Simulation summary

## AuNaHPS₄ [P1]
WC results
atomic volume: 22.6 Å³/atom

## GaIr₂Hf [I4/mmm]
MACE-MPA-0 (machine-learned potential) results
E_f: -0.81 eV per atom

## La3Y3Zn3Mg2Al [Imm2]
MACE-MPA-0 (machine-learned potential) results
GH: 23.36 GPa
Young's modulus (Voigt–Reuss–Hill average): 59.91 GPa
Poisson's ratio (Voigt–Reuss–Hill average): 0.282
isotropic aggregate VP: 3.920 km s⁻¹
vt (polycrystal): 2.159 km s⁻¹
θD from the mean sound velocity: 240.7 K

## KO [P63/mmc]
SevenNet-l3i5 (machine-learned potential) results
atomic volume: 18.2 Å³/atom
lab value: KO (Cmce): volume 19.10 Å³/atom (diffraction)

## Mo₃TaS₄Se₄ [P3m1]
rVV10 results
E_f: -0.78 eV per atom

## Bi₄PtPd₃Sc₄ [P-43m]
DFT (PBEsol) results
bulk modulus B: 100 GPa

## Bi₂Mg₂Sr [I4/mmm], ε_biax = -2% in the (001) plane
PBEsol+D3 results
remark: doubtful: the gap is so narrow that the bands may be crossed or inverted
calculated energy band gap: 0.07 eV

## AlSc₂YN₄ [Pmmm]
DFT (PBEsol) results
remark: without LO-TO splitting
highest phonon wavenumber at q = 0 (without LO–TO splitting): 636 cm-1

## AuCaSi₃ [I4mm], fixed CaCuSi₃ cell
HSE06 hybrid DFT results
calculated energy band gap: 0.00 eV

## YTaN2O [Pmc21]
r2SCAN meta-GGA results
E_f: -2.20 eV per atom

## SnHgCu₂S₂Se₂ [Fmm2]
r2SCAN meta-GGA results
remark: without LO-TO splitting
highest phonon wavenumber at q = 0 (without LO–TO splitting): 312 cm-1

## CsClF₆ [R-3], ε_biax = +1.6% in the (0001) plane
r2SCAN meta-GGA results
unit-cell parameter a: 7.903 Å
unit-cell edge length c: 7.846 Å
ρ_calc: 3.314 g cm⁻³
average nearest-neighbor distance: 1.971 Å
d_min(Cl–first shell): 1.797 Å
distance from Cl to its farthest first-shell neighbor: 1.797 Å

## Cd2Zn2S3Se [Pm]
DFT (PBEsol) results
remark: doubtful
mean electronic dielectric constant ε∞: 6.481
n_avg (long-wavelength limit, mean over directions): 2.546

## BaO₄I₂ [Ccce]
r2SCAN+D3(BJ)-ATM results
remark: doubtful
me*: 1.32 m_0

## Mg₃PBrI₂ [Pm]
r2SCAN meta-GGA results
remark: without LO-TO splitting
highest phonon wavenumber at q = 0 (without LO–TO splitting): 416 cm-1

## Ba4FeCoO6 [C2/m]
r2SCAN meta-GGA results
net magnetic moment μ: 0.42 μB/atom